Computed values

SevenNet-0 (machine-learned potential) run on ordered Mg0.5Cd0.5Se (space group #160), -3.6% uniaxial strain along [0001] finished: volume = 28.0 Å³/atom
r2SCAN run on NaGaIn2I6 (space group #148) finished: volume = 39.6 Å³/atom
r2SCAN run on In2GaBSb2As2 (space group #25) finished: volume = 25.9 Å³/atom
r2SCAN run on Ga2AlBAs4 (space group #111) finished: volume = 20.3 Å³/atom
HSE06+D3(BJ) run on TiS3 (space group #63) finished: volume = 17.5 Å³/atom [lab value: TiS3 (P21/m): volume 18.12 Å³/atom (293 K, diffraction)]
PBEsol run on RbAsCl2F2 (space group #5) finished: volume = 28.8 Å³/atom
mBEEF run on NaPt3B (space group #191) finished: volume = 14.3 Å³/atom [lab value: volume 14.67 Å³/atom (diffraction)]
SevenNet-0 (machine-learned potential) run on CaB2S4 (space group #66) finished: volume = 18.0 Å³/atom
r2SCAN+SOC run on TaTi2AlB (space group #123) finished: volume = 15.6 Å³/atom
SG4 run on Nb2TaMo (space group #12) finished: volume = 16.9 Å³/atom
PBEsol run on Ag2TlBSe4 (space group #82) finished: volume = 23.3 Å³/atom
optB86b-vdW run on AuPbCl3 (space group #6) finished: volume = 30.1 Å³/atom